DFT results

## Pb7ZrSn8Te16 (space group C2/m, no. 12)
r²SCAN+rVV10 results
calculated energy band gap: 0.0 eV

## Cu2InBS4 (space group I-4)
DD-r²SCANH with spin-orbit coupling results
calculated energy band gap: 2.5 eV

## Na2MgSi2O6 (space group Fdd2, no. 43)
HSE06 results
calculated energy band gap: 6.2 eV

## ordered In0.5Ga1.5O3 (space group Cm, no. 8)
B3LYP results
calculated energy band gap: 3.5 eV
experiment: In0.5Ga1.5O3 (alloy): band gap = 4.55 eV (film)

## BaCa(O2)2 (space group P4/mmm)
evGW0 results
calculated energy band gap: 5.8 eV

## Sr8Ga8O19 (space group Cm, no. 8)
HSE06 results
calculated energy band gap: 3.2 eV

## Os5ZnGe4 (space group P4/mmm)
r2SCAN results
calculated energy band gap: 0.0 eV

## LaAg4Ga2 (space group Cmmm, no. 65)
r2SCAN results
calculated energy band gap: 0.0 eV

## KLiSe (space group P4/nmm, no. 129)
HSE06 results
calculated energy band gap: 3.6 eV

## KGdSe4 (space group P4/nbm, no. 125)
r2SCAN results
calculated energy band gap: 0.9 eV

## Li2Sn2S3 (space group C2/m, no. 12)
HSE06 results
calculated energy band gap: 0.7 eV

## Sm3NS3 (space group Pnma, no. 62)
DD-RSH-CAM results
remark: 4f levels left out
calculated energy band gap: 2.4 eV

## ordered K0.5Na1.5Al2Te3 (space group C2/m, no. 12)
HSE06 results
calculated energy band gap: 2.4 eV

## AgAlP2S6 (space group C2, no. 5)
HSE06 results
calculated energy band gap: 2.8 eV

## Ba3Mo2O7 (space group I4/mmm)
HSE06 results
calculated energy band gap: 1.4 eV

## yttrium scandate (space group Ibca, no. 73)
an optimally tuned hybrid with spin-orbit coupling results
calculated energy band gap: 6.4 eV
experiment: YScO3 (amorphous): band gap = 6.0 eV (film)

## layered perovskite NaLaTiO4
evGW0 results
calculated energy band gap: 5.3 eV

## La17TmBi6O36 (space group P1, no. 1)
r²SCANh results
remark: 4f levels left out
calculated energy band gap: 3.7 eV

## karrooite (MgTi2O5) (space group Cmcm)
r²SCAN+rVV10 results
calculated energy band gap: 3.3 eV
experiment: band gap = 3.4 eV (pseudobrookite)

## Mg2Ti3O8 (space group P6_3mc, no. 186)
HSE06 results
calculated energy band gap: 4.4 eV

## pseudowollastonite-type strontium metasilicate
r²SCAN0 results
calculated energy band gap: 7.5 eV

## ordered Ga0.25Al0.75N (space group Pm, no. 6)
HSE06+D3 results
calculated energy band gap: 5.2 eV
experiment: Ga0.25Al0.75N (alloy, wurtzite, P63mc): band gap = 5.25 eV (film, 300 K, deep-UV photoluminescence)

## Mo9NiSi6 (space group I-42m)
r2SCAN results
calculated energy band gap: 0.0 eV

## α-gallium germanium telluride
HSE06 results
calculated energy band gap: 0.0 eV

## Y8WSi7O28 (space group Cm)
r²SCAN0 results
calculated energy band gap: 3.6 eV

## BaAgTeF (space group P4/nmm)
HSE06 results
calculated energy band gap: 2.5 eV

## Ca4PtO6 (space group R-3c)
HSE06 results
calculated energy band gap: 4.2 eV

## Tl2HgSnTe4 (space group I-42m)
G0W0 with spin-orbit coupling results
calculated energy band gap: 0.6 eV

## Ga4Sb3As (space group I-42m)
G0W0 with spin-orbit coupling results
calculated energy band gap: 0.7 eV
experiment: GaAs0.25Sb0.75 (alloy, F-43m): band gap = 0.68 eV (polycrystal, 300 K, optical)

## V3AsO (space group Cmcm, no. 63)
r2SCAN results
calculated energy band gap: 0.0 eV

## rubidium metatitanate (space group Cmcm, no. 63)
HSE06 results
calculated energy band gap: 5.2 eV

## Mg16RhSn15O48 (space group R3, no. 146)
r²SCANh results
calculated energy band gap: 1.6 eV